DFT results

## CsAgGe2Cl6 [Pa-3]
r²SCAN results
cell volume per atom: 31 A^3/atom

## D022 NbGa3
r²SCAN results
modulus of rigidity (G): 98 GPa
elastic modulus: 238 GPa

## KTmSe2 [R-3m]
r2SCAN+rVV10 results
modulus of rigidity (G): 29 GPa
elastic modulus: 72 GPa

## LaCdPO [P4/nmm]
r²SCAN results
net spin moment: 0.0 Bohr magnetons per atom

## LiAlSi2C3(0 1 0) slab [Cmc21]
r²SCAN results
E_surf: 1.8 J/m^2

## LiMg3Ti2B12 [P6mm], compare: mixture
GGA-PBEsol results
GGA-PBEsol atomic volume: 9.02 A^3/atom
formation energy calculated with the PBEsol functional: -0.430 eV atom⁻¹

## Cd2ZnBe7Te10 [Pmm2]
r2SCAN+rVV10 results
cell volume per atom: 25 A^3/atom

## TiO2 [Fd-3m]
r²SCAN results
modulus of rigidity (G): 18 GPa
elastic modulus: 52 GPa
experiment: TiO2 (phase not stated): Young's modulus 288 GPa (polycrystal, 298 K); TiO2 (tetragonal): shear modulus 113 GPa (293 K, polycrystal average from single-crystal data)

## copper fluorosilicate [P-1]
r2SCAN+U results
modulus of rigidity (G): 26 GPa
elastic modulus: 65 GPa

## PbCd(BO3)2 [R-3]
r2SCAN+rVV10 results
net spin moment: 0.0 Bohr magnetons per atom

## A7 antimony
optB86b-vdW results
cell volume per atom: 31 A^3/atom
experiment: volume 30.20 Å³/atom (diffraction)

## NbNiIr(1 0 0) slab [Pnma], NM calculation
r²SCAN results
E_surf: 2.3 J/m^2

## LiGaAlSiSb(0001) slab [R3m]
r²SCAN results
remark: may be polar
E_surf: 0.8 J/m^2

## Mn5Ti3Ge2O20 [P2/c]
r2SCAN+U results
bulk elastic modulus: 234 GPa

## Y2Mg2Zn15 [R-3m]
r²SCAN results
formation energy from the elements: -0.3 eV atom⁻¹

## LiCu6In3Hf2O12 [P-31m], temperature: 300, grain: 50
r²SCAN results
c-axis lattice thermal conductivity at room temperature from the Boltzmann transport equation with r2SCAN: 2.22 W/m-K

## Ag2CdGeTe4 [Pc]
strained cells' stresses (r2SCAN) results
P-wave modulus M as provided to AMSET: 61 GPa

## ScInO3 [R-3]
r²SCAN results
cell volume per atom: 12 A^3/atom

## CuSbTe2 [Pnma], temperature: 300
Boltzmann equation in r2SCAN+rVV10 results
lattice thermal conductivity (κxx + κyy + κzz)/3 at room temperature (r2SCAN, BTE): 1.43 W/m-K
κ_lat along the lowest-conductivity axis (T = 300 K, BTE, r²SCAN): 0.81 W/m-K
max/min LTC anisotropy at room temperature (DFT-r2SCAN + BTE): 2.56
mean fractional phonon linewidth at room temperature from r²SCAN Boltzmann transport calculations: 2.74 %
Wigner coherence term as a fraction of the total lattice thermal conductivity at room temperature (r2SCAN, Boltzmann transport): 6.72 %
experiment: CuSbTe2 (phase not stated): thermal conductivity 1.34 W/(m K)

## ordered ThSn0.5Ge0.5Te(0 1 0) slab [Pmm2]
r²SCAN results
E_surf: 0.3 J/m^2

## SnVF8 [Pmna]
r2SCAN+U+rVV10 results
bulk elastic modulus: 31 GPa

## tritin tetroxide [P42/mbc]
r²SCAN results
formation energy from the elements: -1.6 eV atom⁻¹

## Ta3W2 [I4/mmm]
r2SCAN+rVV10 results
formation energy from the elements: -0.1 eV atom⁻¹

## InS [P63/mmc]
r2SCAN+rVV10 with independent particles and HSE06's gap, where absorption reaches 1 per μm results
threshold energy hν for an absorption coefficient of 1 per micron: 1.71 eV

## scandium carbodiimide [R-3c]
Boltzmann equation in r2SCAN results
Wigner coherence term as a fraction of the total lattice thermal conductivity at room temperature (r2SCAN, Boltzmann transport): 9.68 %
max/min LTC anisotropy at room temperature (DFT-r2SCAN + BTE): 1.64
minimum over directions of the r2SCAN lattice thermal conductivity (LTC) at room temperature: 4.10 W/m-K
mean fractional phonon linewidth at room temperature from r²SCAN Boltzmann transport calculations: 2.22 %
lattice thermal conductivity (κxx + κyy + κzz)/3 at room temperature (r2SCAN, BTE): 4.94 W/m-K

## Pd3Si2 [P21/m]
r²SCAN results
formation energy from the elements: -0.5 eV atom⁻¹

## DyBiO2Cl2 [P4mm]
HSE06 results
calculated density: 7.40 g/cc
ΔE vs. competing phases: 16 meV per atom

## Cs6Rb2Pd [Fm-3m]
r2SCAN+rVV10, from the Fermi surface results
direction-averaged plasma frequency: 1.69 eV

## IrBe2Al [Fm-3m]
GGA-PBEsol results
calculated density: 9.05 g/cc
ΔE vs. competing phases: 288 meV per atom
electronic DOS g(EF): 0.35 per eV per atom

## ordered Rb2Te1.5S1.5(1 1 0) slab [P1]
r2SCAN+rVV10 results
E_surf: 0.3 J/m^2

## Pd5GaI2 [I4/mmm]
r²SCAN results
modulus of rigidity (G): 18 GPa
elastic modulus: 43 GPa

## Zn2Ga3 [I4/mmm]
vdW-DF-cx results
theoretical band gap: 0.0 eV